Cs2Mo7O22 (C2/c): calculated and measured properties

### Volume
| source | value | notes |
|---|---|---|
| r2SCAN | 15.81 Å³/atom | calculated |
| measured | 15.30 Å³/atom | diffraction |